Calculated properties

Q: What does BLYP give for rock-salt LiCl in #225 (uniaxially strained by -2% along [111])?
A: The volume is 18 Å3/atom.
Measurements on unstrained LiCl (Fm-3m) find a volume of 17.00 Å³/atom (diffraction).

Q: What does revPBE+SOC give for hexagonal CuSe (at a pressure of 3 GPa)?
A: The N(E) within ~0.4 eV of E_F is 0.317 states/eV per atom.

Task: estimate the GGA-PBEsol result for Ga₃B₃N₅As in #156 (-2.4% biaxial strain parallel to (0001), zero out-of-plane strain) (remark: doubtful).
Answer: N(E) within ~0.4 eV of E_F 0.113 states/eV per atom

Task: estimate the HSEsol result for YSc₂N₃ in #71.
Answer: computed minimum vertical band gap 1.451 eV

Task: estimate the DFT-LDA result for PbBr₂ in #166.
Answer: computed minimum vertical band gap 2.311 eV
In experiments on PbBr2 (Pnma), the optical gap is 3.93 eV (8 K, two-photon excitation spectroscopy).

Task: estimate the GGA-PBE result for ordered In₀.₂₅Al₀.₇₅P₀.₅As₀.₅ in #25 ((010)-plane biaxial strain: +3%).
Answer: volume 25 Å3/atom

Task: estimate the GLLB-SC result for ordered K₀.₅Li₀.₅TaO₃ in #146 ((0001)-plane biaxial strain: +2.4%).
Answer: hole eff. mass (directional harmonic avg.) 1.796 mₑ

Task: estimate the SevenNet-0 (machine-learned potential) result for brookite TiO2 in Pbca.
Answer: volume 11 Å3/atom
Measurements on TiO2 (Pbca) find a volume of 10.72 Å³/atom (diffraction).

Q: What does GGA-PBEsol give for perovskite KMgF₃ in #221 ((001)-plane biaxial strain: +3%)?
A: The computed minimum vertical band gap is 7.167 eV.

Q: What does WC give for TiTaCN in P4/mmm?
A: The lowest zone-center optical phonon frequency (negative if imaginary) is 217.7 cm-1.

Task: estimate the PET-MAD-S 1.6 (machine-learned potential) result for ordered PtGe₀.₂₅Si₀.₇₅ in #6 (uniaxially strained by -0.5% along [010]).
Answer: volume 15 Å3/atom

Task: estimate the GGA-PBE result for SiO2 in P213.
Answer: volume 16 Å3/atom
As measured, it has a volume of 15.29 Å³/atom (diffraction).